First-principles data

With LDA, we obtain for InTe (Immm) a computed bandgap energy of 0.00 eV. Experimentally, InTe (I4/mcm) has a band gap of 0.22 eV (polycrystal, optical absorption).
Calculations on AgSbS (C2/m) with PBEsol yield a computed bandgap energy of 0.00 eV.
With HSE06, we obtain for Bi4S3OCl4 (P3m1) a computed bandgap energy of 2.34 eV.
Calculations on AlSb (F-43m) with DD-RSH-CAM yield a computed bandgap energy of 1.70 eV. In the lab, it shows a band gap of 1.58 eV (zincblende, 300 K).
Calculations on Sc2AgAl (Cmcm) (in the Sc2AgZn lattice) with r²SCAN yield a computed bandgap energy of 0.00 eV.
With LDA, we obtain for NaInS2 (P3m1) a computed bandgap energy of 1.75 eV. Experiment gives NaInS2 (R-3m) a band gap of 2.3 eV.
Calculations on Mg2Cd2Se2TeS (P1) with HSE06 yield a computed bandgap energy of 2.43 eV.
With rev-vdW-DF2, we obtain for Rb3ClIBr (Imm2) a computed bandgap energy of 3.71 eV.
With PBEsol+D3(BJ), we obtain for ZnTe (F-43m) (+0.8% uniaxial strain along [111]) a computed bandgap energy of 1.40 eV. Experiment gives unstrained ZnTe (F-43m) a band gap of 2.26 eV (bulk).
With r²SCAN, we obtain for SrLaYAg (P4mm) a computed bandgap energy of 0.00 eV.
With HSE06, we obtain for Ga2Al2PSb2As (C2) a computed bandgap energy of 1.51 eV.
Calculations on SnHgBe2Te4 (P3m1) with rSCAN yield a computed bandgap energy of 0.00 eV.
Calculations on Sr2MgCu (P4mm) (in the Sr2MgAg lattice) with HSE06 yield a computed bandgap energy of 0.00 eV.
Calculations on Be6TeO5 (P31m) with DD-PBE0 yield a computed bandgap energy of 4.73 eV.
Calculations on Hf2TiS6 (P-3m1) (-2% biaxial strain in the (0001) plane) with DD-RSH-CAM yield a computed bandgap energy of 1.25 eV.
Calculations on ScIn3N4 (P-43m) with HSE06 yield a computed bandgap energy of 2.08 eV.
With HSE06, we obtain for LiHg2GaTe4 (I-42m) a computed bandgap energy of 1.21 eV.
Calculations on CoIr3Sb4Te4 (R3) with SCAN yield a computed bandgap energy of 0.68 eV.
With LDA, we obtain for NaSr4B3N6 (Im-3m) (in the NaBa4B3N6 lattice) a computed bandgap energy of 1.59 eV.
With PBEsol, we obtain for Cs4SnPbSb4 (I222) a computed bandgap energy of 0.29 eV.
Calculations on PbO (Pnma) with HSE06 yield a computed bandgap energy of 2.54 eV. When PbO (phase not stated) is measured, the band gap is 2.0 eV.
With HISS+SOC, we obtain for PbMg4SeTe4 (I4/mmm) (at 4 gigapascals) a computed bandgap energy of 0.97 eV.
With TASK, we obtain for InPOS3 (P1) a computed bandgap energy of 3.60 eV.
Calculations on MgS (Pmmn) with SCAN+rVV10 yield a computed bandgap energy of 3.99 eV.
Calculations on ZrSe2 (R-3m) with HSE06+D3(BJ) yield a computed bandgap energy of 0.57 eV. In the lab, ZrSe2 (P-3m1) shows a band gap of 1.18 eV.
With WC, we obtain for Sc2O2S (P-3m1) (uniaxial [0001] strain of -3%) a computed bandgap energy of 2.17 eV.
With WC, we obtain for 2H delafossite AgAlO2 (uniaxial [0001] strain of +2%) a computed bandgap energy of 1.29 eV. In experiments on unstrained AgAlO2 (Pna21), the band gap is 2.83 eV.
With HSEsol, we obtain for Zr4CN (Cmmm) (+1% isotropic strain within the (010) plane) a computed bandgap energy of 0.00 eV.
Calculations on ScKTe2 (P-3m1) (in the ScAgTe2 lattice) with B1WC yield a computed bandgap energy of 1.37 eV.
With M06, we obtain for LaInO3 (P63/mmc) a computed bandgap energy of 3.98 eV.
Calculations on Ce2BiO2 (I4/mmm) with HSE06 (remark: doubtful: it relaxed to a cell whose proportions differ from the given one's by over 8%) yield a computed bandgap energy of 0.00 eV.
Calculations on Ti4VC4 (I4/m) (on the lattice of Ti4HfC4) with HSE06 yield a computed bandgap energy of 0.00 eV.